Computed values

1. ZrMoRu2N2 (P4mm), at 4 GPa: DFT (LDA) relative volume variation -1.518 %
2. SrBi2O6 (P-31m), +3% uniaxial strain along [0001], other dimensions held: BLYP energy difference ΔE with respect to the unstrained lattice 3.325 meV per atom, axial stress under uniaxial loading (tensile positive) 2.004 GPa
3. ZrSiC2 (P3m1): DFT-PBE (remark: doubtful) static k value 23
4. fluoroperovskite CaCsF3, [110]–[001] shear strain: +1.12%: DFT-PBEsol (remark: without LO-TO splitting) highest optical phonon frequency at Γ 369 cm^-1
5. rock-salt ZrN (Fm-3m): SCAN cell volume per atom 12 Å^3/atom [experiment: volume = 11.99 Å³/atom (diffraction)]
6. hexagonal Ni8SiGe3 (P-6m2, #187), at p = 4 GPa: DFT (r2SCAN) cell volume per atom 11 Å^3/atom
7. rhombohedral GeCr2SiS6 (R3, #146): rVV10 (remark: not the ground state; doubtful) electron effective mass 2.30 m₀
8. rhombohedral Pt-Pd compound PtPd4 (R-3m, #166), uniaxially strained by +2% along [0001], zero transverse strain: DFT-PBEsol nearest-neighbor distance averaged over all atoms 2.743 Å, shortest Pd–neighbor distance in the first coordination shell 2.743 Å, longest Pd bond length in the first coordination shell 2.796 Å